First-principles data

At the DFT (r2SCAN) level, LaCsSeTe (space group R3m) shows a volume of 40.0 Å³ per atom.
At the rVV10 level, C<sub>7</sub>H<sub>8</sub>O<sub>2</sub>Te (space group P-1) shows a formation energy of -0.20 eV per atom.
At the DFT-LDA level, NaMnBi (space group P4/nmm) shows a magnetic moment of 0.00 μB per atom.
At the DFT (PBEsol) level, V3As2 (space group P4/m) (-4.5% biaxial strain in the (110) plane) shows a volume of 13.4 Å³ per atom. When unstrained V3As2 (P4/m) is measured, the volume is 14.78 Å³/atom (diffraction).
At the DFT (r2SCAN) level, cubic Rb₂ScRuO₆ (space group #225) shows a bulk modulus of 140 GPa.
At the MACE-MPA-0+D3(BJ) (machine-learned potential) level, In4Se5S3 (space group Cm) (Cm order with 40% unlike pairs) shows a formation energy of -0.44 eV per atom.
According to DFT (r2SCAN), tetragonal Cu₂HgSnTe₄ (space group #121) (-1.5% biaxial strain in the (100) plane) has an energy relative to the unstrained cell of 2.618 meV/atom and a mean in-plane stress, positive in tension of -0.897 GPa.
According to PET-OMat-S (machine-learned potential), CdTiPt<sub>6</sub> (space group P4/mmm) has a lowest optical phonon at the zone centre (negative if imaginary) of 72.48 cm⁻¹.
According to LC-ωPBE, Cs3Rb2CuBiSb (space group R3m) has a calculated band gap of 5.33 eV.
According to rev-vdW-DF2, Cu<sub>2</sub>CoAl<sub>4</sub> (space group P4/mmm) has a volume of 13.8 Å³ per atom.
At the DFT (r2SCAN) level, WPdNi<sub>6</sub> (space group P4/mmm) shows a density of states within about 0.2 eV of the Fermi level of 0.768 states/eV per atom.
According to DFT (r2SCAN), BaV<sub>2</sub>PbO<sub>6</sub> (space group P4/mmm) has a volume of 11.9 Å³ per atom.